{"formula": "Ag₄Se₃", "sg": "I4₁/amd, no. 141", "xc": "r²SCAN+D3(BJ)", "V/N [Å³/atom]": 27}
{"formula": "ordered Si₀.₅Sn₀.₅", "sg": "Pmna, no. 53", "xc": "HISS", "V/N [Å³/atom]": 26}
{"formula": "CoN", "sg": "F-43m, no. 216", "xc": "SOGGA", "V/N [Å³/atom]": 9}
{"formula": "alpha-NSe", "case": "at a pressure of 0.5 GPa", "xc": "r²SCAN+D3(BJ)", "V/N [Å³/atom]": 18}
{"formula": "moganite (SiO₂)", "xc": "LDA", "V/N [Å³/atom]": 12, "experiment": "volume = 12.67 Å³/atom (298 K, diffraction)"}
{"formula": "PbMnTi", "sg": "P6₃/mmc, no. 194", "xc": "MS-PBEl", "remark": "doubtful", "V/N [Å³/atom]": 19}
{"formula": "PbCaSe₂", "sg": "R-3m, no. 166", "xc": "r²SCAN", "V/N [Å³/atom]": 28}
{"formula": "iridarsenite (IrAs₂)", "sg": "P2₁/c, no. 14", "xc": "r²SCAN", "V/N [Å³/atom]": 18, "experiment": "volume = 17.34 Å³/atom (diffraction)"}
{"formula": "FeZrBa₂O₆", "sg": "Fm-3m, no. 225", "xc": "SCAN", "remark": "doubtful", "V/N [Å³/atom]": 13}
{"formula": "TaNbNi", "sg": "P4/nmm", "xc": "r²SCAN", "V/N [Å³/atom]": 15}
{"formula": "SnLiF₃", "sg": "R3m, no. 160", "xc": "GGA-PBEsol", "remark": "doubtful: two programs disagree under PBEsol", "V/N [Å³/atom]": 13}
{"formula": "ordered Mg₀.₂Cd₀.₆Hg₀.₂Te", "sg": "R3m, no. 160", "xc": "LDA", "V/N [Å³/atom]": 34}
{"formula": "ZnGa2STe3", "sg": "P1", "xc": "r²SCAN", "V/N [Å³/atom]": 28}
{"formula": "NiRhSc₂", "sg": "P4/mmm, no. 123", "xc": "GGA-PBEsol", "V/N [Å³/atom]": 16}
{"formula": "CaTc2O8", "sg": "P-3m1", "xc": "r²SCAN+rVV10", "V/N [Å³/atom]": 15}
{"formula": "ordered K₁.₅Na₀.₅Mo₀.₅W₀.₅O₄", "sg": "P3m1, no. 156", "xc": "r²SCAN", "V/N [Å³/atom]": 17}